DFT results

crystal	space group	case	experiment	method	remark	result
monoclinic Ag₂CO₃	-	(001) slab, 14.8 Å thick	-	r²SCAN	-	ionization potential 6.48 eV
AuCuIn₄	No. 97	-	-	GGA-PBEsol	-	lattice constant a 6.781 angstrom; unit-cell parameter c 5.309 angstrom; crystallographic density Dx 9.792 g/cm³; average nearest-neighbor distance 2.808 angstrom; shortest interatomic distance 2.654 angstrom
SrBiTe2F	-	neutral Bi-on-Sr antisite in a sheet, 20-atom cell	-	r²SCAN	-	total spin magnetic moment of the cell 1 Bohr magnetons; maximum local spin moment 0.367 Bohr magnetons
CoCu₂	No. 225	(110) slab, 3.9 Å thick	-	GGA-PBEsol	-	magnetization M 0.67 μB per atom
Li₂TaNbO₆	No. 38	(010) slab, 6.6 Å thick	-	GGA-PBE	-	E_surf 0.11 J/m^2
zincblende ZnO	-	-	ZnO (P63mc): shear modulus = 47 GPa, Young's modulus = 119 GPa (ceramic, 298 K, 0.5% porosity)	PET-OMat-S (machine-learned potential)	-	G_Hill 41.21 GPa; E_Hill 111.7 GPa; c11 156.9 GPa; c12 113.7 GPa; c44 63.39 GPa
SeS	No. 123	(001) slab, 16.5 Å thick	-	r²SCAN	-	N(E) within ~0.2 eV of EF 0.413 states/eV per atom
NiO	R-3m	Al substituting for Ni, 1 in 14	-	GGA-PBEsol	-	lattice constant a 2.922 angstrom; unit-cell parameter c 7.112 angstrom; ⟨d⟩ from the doped site to its 6 NNs 1.931 angstrom; relative change in volume per atom 0.268 %
monoclinic NbTe₂	-	neutral vacant niobium site (Va_Nb) (site 1 of 2), 27-atom host supercell	-	GGA-PBE	-	N(E) within ~0.4 eV of EF 0.512 states/eV per atom
pyrite-type NiS2	Pa-3	Cl substituting for S, 1 in 16	-	GGA-PBEsol	-	lattice constant a 5.530 angstrom; ⟨d⟩ from the doped site to its 4 NNs 2.447 angstrom; relative change in volume per atom 0.489 %
CdHg3Zn4Se8	R3m	-	-	MACE-MPA-0 (machine-learned potential)	-	G_Hill 16.61 GPa; E_Hill 44.48 GPa; c11 71.16 GPa; c12 32.34 GPa; c13 30.23 GPa; c33 88.42 GPa
ordered NbBr₁.₅Cl₂.₅	No. 1	-	-	vdW-DF-cx	-	CBM effective mass 1.71 m₀
Au₂AgSn	No. 187	-	-	PBE+D3(BJ)	-	theoretical bandgap energy 0.00 eV
Sb2AsClBr2	Pmn21	-	-	PBE+D3(BJ)	doubtful: the cell's symmetry or starting geometry may have kept it from a lower structure	formation enthalpy -0.45 eV/atom
α-LiFeO2-type LiInO₂	-	(001) slab, 9.3 Å thick	LiInO2 (I41/amd): optical gap = 4.0 eV (from a Tauc plot, at an unstated temperature, by diffuse reflectance, on a powder)	GGA-PBE	-	theoretical bandgap energy 1.15 eV
Na₂HgSn	No. 216	(110) slab, 7.6 Å thick	-	GGA-PBE	doubtful: it includes the strain energy of another functional's geometry	E_surf 0.29 J/m^2